GGA-PBEsol gives the TaNbPd(1 0 0) surface (P4/nmm) (8.2 Å thick film) a density of states N(E) averaged over approximately E_F ± 0.2 eV of 0.939 states/eV per atom.
MACE-MPA-0 (machine-learned potential) gives Ti₂Ni₂Ga (P4/mbm) an enthalpy of formation of -0.48 eV/atom.
HISS predicts that BaCoF6 (R-3m) has a theoretical largest energy gap near the Fermi level of 3.558 eV, a theoretical electronic gap between occupied and empty levels of 3.558 eV and a maximum local spin moment of 3.685 μ_B.
mTASK gives the (1 1 1) face of ceria (cerium(IV) oxide) (Fm3̄m) (9.3 Å thick film) an E_vac − E_VBM of 6.18 eV. Experiment gives CeO2 (Fm-3m) an ionisation energy of 7.7 eV (film, (111) face, photoelectron spectroscopy).
HSE gives a thin (101̄0)-oriented layer of SrPtZn (≈12-Å-thick layer, indices in the ordered crystal's lattice basis) a density of states N(E) averaged over approximately E_F ± 0.2 eV of 0.272 states/eV per atom.
PET-OMAD-S+D3(BJ) (machine-learned potential) predicts that Ga₂TeSe₄ (C2/m) has a bulk modulus B of 31 GPa.
M05 gives a substitutional cobalt impurity at the copper site in delafossite YCuO₂ (R3̄m) (site fraction 1/7) a theoretical largest energy gap near the Fermi level of 3.556 eV, a theoretical electronic gap between occupied and empty levels of 3.556 eV, a total magnetic moment per cell of 2 μ_B and a maximum local spin moment of 2.094 μ_B. Measurements on undoped YCuO2 (phase not stated) find an optical gap of 3.5 eV.
r2SCAN+D4 gives the (101) surface of AuCuIn4 (P4/mmm) (3.7 Å film) a density of states N(E) averaged over approximately E_F ± 0.2 eV of 0.444 states/eV per atom.
r²SCAN gives the (11-20) surface of Ta2Nb2C3 (R-3m) (7.8 Å film) a surface energy of 3.44 J/m².
r²SCAN gives the (110) surface of RuIr2NiAl4 (P4mm) (4.2 Å film) a vacuum work function of 4.90 eV.
BLYP gives the (0001) face of Fe₃Al (triiron aluminide) (P6₃/mmc) (10.3 Å thick film) a vacuum work function of 4.44 eV.
r²SCAN gives the LiBa₂CuP₂(112̄0) surface (P6̄m2) (8.6 Å thick film) an E_vac − E_VBM of 2.91 eV.
HSE06@PBE predicts that the cubic aluminium arsenide(1 1 0) surface (16.1 Å thick film) has an E_vac − E_VBM of 5.73 eV. Experiment gives AlAs (F-43m) an ionisation energy of 6 eV.
SevenNet-0 (machine-learned potential) gives Zr₂N₂O (I4/mmm) an enthalpy of formation of -2.03 eV/atom.
DFT-LDA predicts that RhAgTe₄ (P2/m) has a density of states N(E) averaged over approximately E_F ± 0.4 eV of 0.391 states/eV per atom.
SG4 predicts that Ag3Sn (Cmcm) (remark: doubtful) has a density of states N(E) averaged over approximately E_F ± 0.4 eV of 0.304 states/eV per atom.